DFT results

MACE-MPA-0 (machine-learned potential) run on RbYOSe (space group Pmm2) (remark: doubtful: it relaxed to a cell whose proportions differ from the given one's by over 8%) finished: formation energy from the elements = -2.0 eV/atom
GGA-PBEsol run on ReGa2 (space group P63/mmc) finished: DOS within ~0.2 eV of EF = 0.347 states/eV per atom, ħω_p (directional average) = 3.641 eV, ωp (basal plane) = 3.818 eV, c-axis Drude plasma frequency = 3.258 eV, orientationally averaged ρλ figure of merit = 18.15 10⁻¹⁶ Ω m², ρ0λ within the basal plane = 17.20 10⁻¹⁶ Ω m²
LAK run on C2 N2 Nb3 Zr1 (space group P-3m1, #164), 12% unlike-species pairs, P-3m1 ordering finished: DOS within ~0.4 eV of EF = 0.363 states/eV per atom
HSE06@PBE run on SnSe, sheet, +0.75% biaxial strain in its plane finished: calculated energy band gap = 1.2 eV
r2SCAN meta-GGA run on BaSrFeBiO6 (space group F-43m) (remark: doubtful) finished: DOS within ~0.2 eV of EF = 0.092 states/eV per atom, spin polarization near EF = 42.83 %
GGA-PBEsol run on Y3TaO7 (space group Cmcm) finished: density = 6.511 g cm⁻³, nearest-neighbor distance averaged over all atoms = 2.086 Å, a-axis lattice constant = 7.358 Å, unit-cell parameter b = 10.43 Å, lattice parameter c = 7.437 Å, minimum distance from Ta to any other atom = 1.973 Å
DFT-LDA run on As4 Ba1 Fe4 Rb1 (space group Cmmm, #65), non-spin-polarized finished: DOS at the Fermi level = 0.861 states/eV per atom
HSE06+D3(BJ) run on Mg2 Se1 Te1 (space group Pmn2_1, #31) finished: calculated energy band gap = 2.8 eV
PBE+D3 run on wurtzite InN (space group P63mc), +1.5% biaxial strain in the (0001) plane, other dimensions held (remark: without LO-TO splitting) finished: top zone-centre optical mode = 529 cm⁻¹ [expt.: InN (F-43m): highest zone-centre phonon 457 cm⁻¹ (film, Raman scattering)]
PET-OMat-S (machine-learned potential) run on KYBiTaO6 (space group P4mm) finished: lowest Γ-point phonon frequency excluding acoustic modes (imaginary reported as negative) = -110.9 cm⁻¹
r2SCAN meta-GGA run on Al2 Ru1 (space group I4/mmm, #139) finished: compression modulus = 185 GPa
PET-OMat-S (machine-learned potential) run on Ge3 N8 Si3 (space group P-6, #174) finished: atomic volume = 12 Å^3/atom
PBE+D3 run on stishovite (silica) (space group P4_2/mnm, #136) finished: energy relative to the P41212 phase = 111.9 meV/atom
PET-OMAD-S (machine-learned potential) run on As4 Li4 Ni1 Pd1 (space group C2/m, #12), +1% (001) biaxial strain, out-of-plane dimension fixed finished: E_strain = 1.445 meV/atom, average of the two in-plane principal stresses (tension taken as positive) = 1.315 GPa
GGA-PBE run on Nb1 O8 Ti2 W1 (space group P2/m, #10), +1% isotropic strain within the (010) plane finished: DOS within ~0.4 eV of EF = 0.503 states/eV per atom, E_strain = 2.177 meV/atom, average of the two in-plane principal stresses (tension taken as positive) = 3.619 GPa
r2SCAN meta-GGA run on Ba2 Cr1 Hf1 O6 (space group I4/mmm, #139) finished: total magnetic moment per atom = 0.0 μB/atom